r2SCAN gives Ca₂Ga₄Pd₃Si (space group P4̄m2, #115) an ε2 at 0.5 eV excluding the intraband (Drude) term of 71, an ε2 at 0.75 eV excluding the intraband (Drude) term of 57, an ε2 at 1 eV excluding the intraband (Drude) term of 52, an ε2 at 1.25 eV excluding the intraband (Drude) term of 22, an ε2 at 1.5 eV excluding the intraband (Drude) term of 15 and an ε2 at 2 eV excluding the intraband (Drude) term of 12.
r2SCAN gives As₂Ba₂CuNi (space group P6̄m2, #187) a formation enthalpy of -0.85 eV atom⁻¹.
r2SCAN predicts that LiBiB2O5 (space group C2/c) has an electron effective mass along a direction 10° from [101] of 0.50 mₑ, an electron effective mass along [101̄] of 0.86 mₑ and a me*[010] of 4.2 mₑ.
r²SCAN+rVV10 gives Br₆Cs₂MgPb (space group Fm3̄m, #225) a volume of 35.2 Å³/atom.
r2SCAN gives Sc6Ru7Al16 (space group Fm-3m) an absorption cross section per particle volume (C_abs/V) for a small sphere immersed in water, 400 to 700 nm of 22 μm²/μm³ and an absorption cross section per particle volume (C_abs/V) for a small sphere immersed in water, 700 to 1350 nm of 5.2 μm²/μm³.
r2SCAN gives SrMgPt2Sn (space group I-4m2) a mean Bader atomic volume of strontium of 18.8 Å³, a mean Bader atomic volume of magnesium of 6.3 Å³, a mean Bader atomic volume of platinum of 31.4 Å³ and a mean Bader atomic volume of tin of 23.2 Å³.
r2SCAN gives AlNb₆Ru₂ (space group C2/m, #12) a mean Bader atomic volume of niobium of 15.9 Å³, a mean Bader atomic volume of ruthenium of 20.8 Å³ and a mean Bader atomic volume of aluminum of 11.2 Å³.
r2SCAN gives AsIrV₆ (space group Pm3̄, #200) a R(450 nm) of 63 %, a R(550 nm) of 65 %, a R(633 nm) of 67 % and a R(650 nm) of 68 %.
r2SCAN predicts that CuO₁₀P₂Ti₂ (space group P2₁/c, #14) has a me*[010] of 15 mₑ and a conduction-band effective mass along c of 21 mₑ.
r2SCAN predicts that CeCm₄N₅ (space group R3̄m, #166) has an absorption cross section per particle volume (C_abs/V) for a small sphere immersed in water, 400 to 700 nm of 13 μm²/μm³ and an absorption cross section per particle volume (C_abs/V) for a small sphere immersed in water, 700 to 1350 nm of 6.5 μm²/μm³.
r2SCAN predicts that As₃LiO₁₂Zr₂ (space group R3̄c, #167) has a ratio of bulk modulus to shear modulus of 1.98, a longitudinal acoustic velocity of 5.71 km/s, a shear-wave speed cs of 3.14 km/s, a vm of 3.50 km/s, a θD of 422 K and a theoretical minimum κL of 1.1 W/(m K).
r²SCAN+rVV10 gives C₁₆H₁₂Ag₂N₈ (space group P1̄, #2) a B0 of 16 GPa.
r2SCAN predicts that Ge₂KNa₃Zn₂ (space group Pm, #6) has a nearest-neighbour Zn–Ge distance of 2.40 angstrom, a nearest-neighbour Na–Ge distance of 3.11 angstrom, a shortest Na–Na distance of 3.27 angstrom and a nearest-neighbour K–Ge distance of 3.32 angstrom.
r²SCAN+U+rVV10 gives MgCo5MnO12 (space group P1) a formation enthalpy of -1.29 eV atom⁻¹.
r2SCAN predicts that Nb₁₄RhSn (space group Cmmm, #65) has a L* of 82, a redness (a*) of 1, a b* coordinate in CIELAB colour space of 6 and a metric chroma C*ab of 6.
r2SCAN gives B₆Ge₂O₁₆Ra₃ (space group P1̄, #2) a nearest-neighbour B–O distance of 1.33 angstrom, a nearest-neighbour Ge–O distance of 1.74 angstrom and a nearest-neighbour Ra–O distance of 2.76 angstrom.
r²SCAN with spin–orbit coupling predicts that AsCaFZn (space group P4/nmm, #129) has a VB spin splitting of 0.00 meV, a linear-in-k valence-band spin-splitting parameter of 0.00 eV Å, a conduction band spin-splitting energy of 0.00 meV and a conduction-band spin-splitting coefficient α of 0.00 eV Å.
r2SCAN gives AsBaNi (space group P2₁3, #198) a volume of 23.2 Å³/atom.
r2SCAN gives NiPt₃Sc₄ (space group Pmmm, #47) a formation enthalpy of -1.10 eV atom⁻¹.
r²SCAN+U gives Cl₆MnNaPu (space group P3̄1c, #163) a modulus of the Mn atomic spin moment with SO coupling of 4.50 Bohr magnetons and a modulus of the Pu atomic spin moment with SO coupling of 4.56 Bohr magnetons.
r²SCAN+rVV10 gives LiRbTe₃U (space group P2₁/m, #11) a density of states at the Fermi energy including spin-orbit interaction of 0.49 per eV per atom.
r²SCAN+rVV10 shifted to the HSE06 gap predicts that As₃Ba (space group P2₁/c, #14) has a refractive index n along [100] at λ = 589 nm of 4.10, a real part of the refractive index for E ∥ b at 589 nm of 4.42 and an index of refraction at 589 nm for light polarized perpendicular to the ab-plane of 4.56.
r2SCAN predicts that AuBaO₃Sr (space group C2/m, #12) has a B0 of 90 GPa.
r²SCAN with spin–orbit coupling gives Ag₂Br₅Sb (space group Cm, #8) an Eg (r2SCAN+SOC) of 2.07 eV.
r2SCAN predicts that Ba2Ag3Al4Ge (space group P-4m2) has an absorption cross section per particle volume (C_abs/V) for a small sphere immersed in water, 400 to 700 nm of 20 μm²/μm³ and an absorption cross section per particle volume (C_abs/V) for a small sphere immersed in water, 700 to 1350 nm of 6.0 μm²/μm³.
r²SCAN+rVV10 predicts that Ba₃Bi₇Pd₂ (space group Cmmm, #65) has a real dielectric function ε1(633 nm) of -4.2 and an imaginary permittivity ε″ at 633 nm of 18.
As measured, Nd4O4Se3 (Amm2) has a band gap of 1.9 eV (powder, diffuse reflectance). HSE06 gives Nd₄O₄Se₃ (space group Amm2, #38) (remark: 4f levels left out) a calculated smallest direct gap of 2.23 eV.
r²SCAN+rVV10 gives K₂Na₃P₃Si (space group Pnma, #62) a K 3p orbital occupancy per atom of 6.0, a centre of gravity of the occupied K 3p states with respect to the top of the valence band of -14.33 eV, a Si 3p orbital occupancy per atom of 2.6, a P 3p orbital occupancy per atom of 4.4 and a centre of gravity of the occupied P 3p states with respect to the top of the valence band of -1.47 eV.
r2SCAN gives Fe₄IrNi₇ (space group P1̄, #2) a density of states at the Fermi level of 0.76 per eV per atom.
r2SCAN gives Ba₆Gd₂O₁₈W₃ (space group R3̄m, #166) an average spin moment ms per Gd site including the moments it induces of 7 Bohr magnetons.
r2SCAN gives FePt₂Rh₉ (space group P4/mmm, #123) a density of states at the Fermi energy including spin-orbit interaction of 1.21 per eV per atom and an atomisation energy per atom including spin-orbit effects of 5.23 eV atom⁻¹.
r2SCAN gives Li3Sc2TiS6 (space group C2/m) a calculated band gap of 0.27 eV.